Formula, Space group, System, Method, Remark, Result, experiment
Eu2O3, C2/m, "La substituting for Eu (site 3 of 3), 1 in 12", DFT (PBEsol), -, a 13.98 Å; lattice parameter b 3.606 Å; lattice constant c 8.762 Å; average distance from the impurity site to the 6 nearest atoms 2.440 Å; per-atom volume change ΔV/V_0 1.075 %, -
magnesium aluminum boride (MgAlB4), P6/mmm, -, r2SCAN meta-GGA, -, a 3.029 Å; lattice constant c 6.703 Å; ρ_calc 2.947 g/cc; average nearest-neighbour interatomic distance 1.974 Å; shortest interatomic distance d_min 1.749 Å, "a = 3.052, c = 6.711 Å (powder XRD)"
potassium plutonium chloride (K2PuCl6), C2/m, "point defect F_Cl (2-fold site), 1 in every 24 substituted", DFT (PBEsol), -, a 12.45 Å; lattice parameter b 7.200 Å; lattice constant c 7.345 Å; average distance from the impurity site to its closest neighbour 2.066 Å; per-atom volume change ΔV/V_0 0.177 %, -
strontium rhodium phosphide (SrRh4P3), P4/mmm, -, r2SCAN meta-GGA, -, a 3.919 Å; lattice constant c 8.667 Å, -
Sr2Pd3AuGa4 intermetallic, P-4m2, "point defect Cd_Ga (site 1 of 3), 1 in every 16 substituted", r2SCAN meta-GGA, -, a 4.502 Å; lattice constant c 10.12 Å; average distance from the impurity site to the 4 nearest atoms 2.712 Å; per-atom volume change ΔV/V_0 0.885 %, -
In2Ga3Al3N8, R3m, "As substituting for N (site 1 of 8), 3.12% As", r2SCAN meta-GGA, -, a 3.042 Å; lattice constant c 60.23 Å; average distance from the impurity site to the 6 nearest atoms 2.319 Å; per-atom volume change ΔV/V_0 3.116 %, -
Ge2Si, C2, "Al substituting for Si (next to 2 Ge and 2 Si), 1 in 16", r2SCAN meta-GGA, -, a 8.326 Å; lattice parameter b 8.268 Å; lattice constant c 6.997 Å; average distance from the impurity site to the 4 nearest atoms 2.475 Å; per-atom volume change ΔV/V_0 0.449 %, -
sodium yttrium thallium chloride (NaYTl2Cl6), R-3, -, HSE06 hybrid DFT, -, a 7.601 Å; lattice constant c 18.17 Å; ρ_calc 4.018 g/cc; average nearest-neighbour interatomic distance 2.776 Å; shortest interatomic distance d_min 2.634 Å, -
Y4PtIn3 intermetallic, P4/mmm, "point defect Au_Pt, 1 in every 4 substituted", r2SCAN meta-GGA, -, a 3.565 Å; lattice constant c 15.94 Å; average distance from the impurity site to the 8 nearest atoms 3.060 Å; per-atom volume change ΔV/V_0 0.630 %, -
potassium silver selenide (KAgSe), P4/nmm, "point defect Cd_Ag, 1 in every 8 substituted", r2SCAN meta-GGA, -, a 4.516 Å; lattice constant c 7.860 Å; average distance from the impurity site to the 4 nearest atoms 2.784 Å; per-atom volume change ΔV/V_0 2.540 %, -
FeIr2Rh intermetallic, I4/mmm, -, r2SCAN meta-GGA, -, a 3.807 Å; lattice constant c 7.542 Å; ρ_calc 16.51 g/cc; average nearest-neighbour interatomic distance 2.679 Å; shortest interatomic distance d_min 2.679 Å, -
MgHg2Te3, Cmc21, -, HSE06 hybrid DFT, -, a 13.82 Å; lattice parameter b 7.982 Å; lattice constant c 7.575 Å; ρ_calc 6.424 g/cc; average nearest-neighbour interatomic distance 2.812 Å; shortest interatomic distance d_min 2.798 Å, -
quadruple perovskite YMn3Al4O12, -, "point defect Ge_Mn, 1 in every 6 substituted", r2SCAN meta-GGA, not the ground state, a 7.181 Å; average distance from the impurity site to the 4 nearest atoms 1.924 Å; per-atom volume change ΔV/V_0 0.594 %, -
lithium metatitanate, C2/c, -, r2SCAN meta-GGA, -, a 5.146 Å; lattice parameter b 8.573 Å; lattice constant c 5.032 Å; ρ_calc 3.539 g/cc; average nearest-neighbour interatomic distance 1.983 Å; lattice angle β of the conventional cell 111.9 °, "Li2TiO3 (β, C2/c): density = 3.412 g/cm³ (ceramic, biphasic sample, nominal 50 mol% Li2TiO3 in Li4SiO4, XRD Rietveld refinement)"
Sn5Ge9, Imm2, "As substituting for Ge (site 7 of 9), 1 in 18", r2SCAN meta-GGA, -, a 4.257 Å; lattice parameter b 4.263 Å; lattice constant c 42.20 Å; average distance from the impurity site to the 4 nearest atoms 2.692 Å; per-atom volume change ΔV/V_0 0.979 %, -
YOCl, R-3m, "S substituting for Cl, 1 in 8", r2SCAN+D3(BJ), -, a 3.794 Å; lattice constant c 27.68 Å; average distance from the impurity site to the 3 nearest atoms 2.792 Å; per-atom volume change ΔV/V_0 -0.279 %, -
chalcopyrite zinc tin diarsenide, I-42d, "vanadium atom occupying a Sn lattice site, 1 in every 8 substituted", r2SCAN meta-GGA, -, a 5.845 Å; lattice constant c 11.67 Å; average distance from the impurity site to the 4 nearest atoms 2.433 Å; per-atom volume change ΔV/V_0 -1.543 %, -
barium lanthanum oxide (Ba5LaO6), C2/m, -, r2SCAN meta-GGA, -, a 6.699 Å; lattice parameter b 11.60 Å; lattice constant c 6.679 Å, -
Sc8P3Te3S, R-3m, -, r2SCAN meta-GGA, -, a 7.683 Å; lattice constant c 19.74 Å, -
sodium indium rhodium oxide (Na2InRhO4), P2/m, "point defect Pb_Na (site 1 of 2), 1 in every 8 substituted", r2SCAN meta-GGA, -, a 5.493 Å; lattice parameter b 3.234 Å; lattice constant c 5.693 Å; average distance from the impurity site to the 6 nearest atoms 2.512 Å; per-atom volume change ΔV/V_0 3.404 %, -
HfZrAg2 intermetallic, P4mm, -, r2SCAN meta-GGA, -, a 3.455 Å; lattice constant c 6.585 Å, -
rock-salt CrN, Fm-3m, "Zn substituting for Cr, 1 in 16", r2SCAN meta-GGA, not the ground state, a 4.187 Å; average distance from the impurity site to the 6 nearest atoms 2.166 Å; per-atom volume change ΔV/V_0 0.351 %, -
CoSn8 intermetallic, P31m, -, DFT (PBEsol), -, a 7.996 Å; lattice constant c 3.962 Å, -
cobalt germanide (Co5Ge3), P63/mcm, -, r2SCAN meta-GGA, -, a 6.873 Å; lattice constant c 4.760 Å, -